First-principles data

Lu1 O8 Sc1 Ta2 (space group P2) by PBE → ρ_calc 7.979 g/cm3, ⟨dNN⟩ 1.976 Å, cell length a 4.919 Å, cell parameter along the b axis 5.776 Å, lattice parameter c 5.203 Å, conventional-cell β 92.14 °
Nb2 O10 Ta1 V1 (space group Cm), at 5 gigapascals by r2SCAN (remark: doubtful: the cells may differ in a second way, such as a distortion that only some of them made, so their differences needn't come from the stated change) → harmonic mean of the directional hole effective masses 1.973 m_e
N2 Si1 Zn1 (space group R3m) by PBEsol → computed lowest direct bandgap 0.684 eV
Ga2 In1 O6 Sc1 (space group R3), (0001) in-plane biaxial strain of -3%, no out-of-plane cell relaxation by LDA → computed lowest direct bandgap 3.284 eV
Ga4P3Sb (space group Amm2) by GFN1-xTB (tight binding) → bulk modulus K 65 GPa
Li3 Zn1 (space group Fm-3m) by PBEsol (remark: without LO-TO splitting) → highest optical phonon frequency at Γ 380 cm-1
Hf2Zr4C3N3 (space group C2/m), -1.2% biaxial strain in the (100) plane by PBE → cell volume per atom 12.2 Å³ per atom
La2 S1 Se2 (space group P-6m2) by PBE → cell length a 4.635 Å, lattice parameter c 9.438 Å, ρ_calc 4.425 g/cm3, ⟨dNN⟩ 2.923 Å, shortest S nearest-neighbour distance 2.676 Å, largest S–ligand distance in the first coordination shell 2.676 Å
Fe1 O3 Sb1 (space group R3c), [11-20]–[0001] shear strain: +2.25% by PBE → largest single-site spin moment (m_max) 3.682 μ_B
O8 Ru3 W1 (space group C2/m) by PET-OMAD-S (machine-learned potential) → bulk modulus K 262 GPa
H1 Si1 (space group P-3m1), (0001) plane strained biaxially by -2% by r2SCAN+D3(BJ) → lowest Γ-point phonon frequency excluding acoustic modes (imaginary reported as negative) 413.0 cm-1
H4 In1 Rb1 (space group I-4m2) by PBEsol → conduction-band effective mass 0.39 m_e
Cd1 Te1 (space group P6_3/mmc), fixed HgTe cell by LDA → computed energy band gap 0.00 eV; vs measured: unstrained Cd1 Te1 (phase not stated): band gap 1.44 eV (298 K, one of two phases listed, phase not identified)
ordered Sn0.625Ge0.375O (space group Imm2), (001) plane strained biaxially by +2.25% by HSE06@PBE → computed energy band gap 1.17 eV
As2 In4 N1 P1 (space group P1) by PET-OMat-S (machine-learned potential) → E_form -0.06 eV per atom
GaAlBN3 (space group C2221) by WC (remark: doubtful) → harmonic mean of the directional hole effective masses 0.968 m_e
Hg1 Pb3 S2 Se2 (space group Cm) by r2SCAN → cell volume per atom 32.8 Å³ per atom
Al1 Lu3 O6 (space group Pm) by HSE06@PBE → computed lowest direct bandgap 3.845 eV
Cu6Hg3As4S12 (space group R3), +1.5% uniaxial strain along [0001] by revPBE+D3(BJ) → cell volume per atom 19.7 Å³ per atom; vs measured: unstrained Cu6Hg3As4S12 (R3): volume 20.31 Å³/atom (diffraction)
Al1 Lu2 O6 Sc1 (space group I4/m) by r2SCAN → conduction-band effective mass 0.89 m_e
Al5 Ga1 Sb6 (space group Cm) by optB88-vdW → computed lowest direct bandgap 0.895 eV
Au2 Ge1 Na2 Pb1 (space group Cm), (001) plane strained biaxially by +3% by PBE+D3(BJ) → density of electronic states g(E) within roughly 0.2 eV on either side of the Fermi level 0.279 states/eV per atom
Ba2In2O5 (space group Ima2), +1% uniaxial strain along [001] by PBE → cell volume per atom 17.7 Å³ per atom; vs measured: unstrained Ba2In2O5 (Ima2): volume 16.97 Å³/atom (diffraction)
Ag4AlVO6 (space group F222) by HSE06 → computed lowest direct bandgap 1.153 eV
S1 Se1 W1 (space group R3m), (0001) plane strained biaxially by -0.75% by PBE+D3(BJ) → lattice strain perpendicular to the (0001) planes 0.398 %
Cr1 Hf4 N6 Nb1 (space group P-3m1) by PET-OMat-S (machine-learned potential) → c44 171.2 GPa, Hill-averaged Poisson ratio 0.279, longitudinal wave velocity of the polycrystalline aggregate 6.022 km/s, polycrystalline shear wave velocity 3.333 km/s, Debye temperature from elastic constants 496.5 K
C1 Ga1 Ge1 V1 (space group P3m1) by PBE (remark: doubtful: it includes the strain energy of another functional's geometry) → E_form 0.64 eV per atom
Ca1 Hf1 O6 Pb1 Zr1 (space group F-43m) by HSE06@PBE → computed energy band gap 4.60 eV
Ba2 O6 Sc1 Ta1 (space group Pmm2), uniaxial strain ε = +3% along [100] by PBEsol (remark: doubtful) → harmonic mean of the directional hole effective masses 1.653 m_e, energy relative to the unstrained structure 9.910 meV/atom, stress along the uniaxial loading direction (positive for tension) 7.617 GPa
Fe7 Mn1 (space group P2/m), (001) in-plane biaxial strain of +3%, no out-of-plane cell relaxation by PBE → ⟨dNN⟩ 2.457 Å, shortest Fe nearest-neighbour distance 2.440 Å, largest Fe–ligand distance in the first coordination shell 2.527 Å
Fe3RhN (space group Pm-3m), +1.6% biaxial strain in the (111) plane, other dimensions held by MACE-MPA-0 (machine-learned potential) → energy relative to the unstrained structure 6.470 meV/atom, average in-plane stress (σxx + σyy)/2 (tensile > 0) 5.595 GPa
Al1 In5 N6 (space group P-6m2) by PET-OMat-S+D3(BJ) (machine-learned potential) → E_form 0.34 eV per atom